Calculated properties

Fe5Pt3PdNi (#99); DFT (PBEsol); volume 12.9 Å³ per atom
YScAgHg3 (#1); PET-OMat-S (machine-learned potential); volume 23.1 Å³ per atom
Cd4HgS4Se (#44); HSE06 hybrid DFT; volume 26.3 Å³ per atom
Bi2S2Se (Immm); r2SCAN meta-GGA; volume 30.1 Å³ per atom
Ba8Zn3HgO12 (P1); MACE-MPA-0 (machine-learned potential); volume 18.9 Å³ per atom
YRu2BP (#63); DFT (PBEsol); volume 14.7 Å³ per atom
cadmium oxide (CdO) (#223); r2SCAN meta-GGA; volume 20.3 Å³ per atom; vs expt.: CdO (Fm-3m): volume = 12.94 Å³/atom (diffraction)
Cu3Ag4AuAl (Cm); PET-OMat-S (machine-learned potential); volume 15.5 Å³ per atom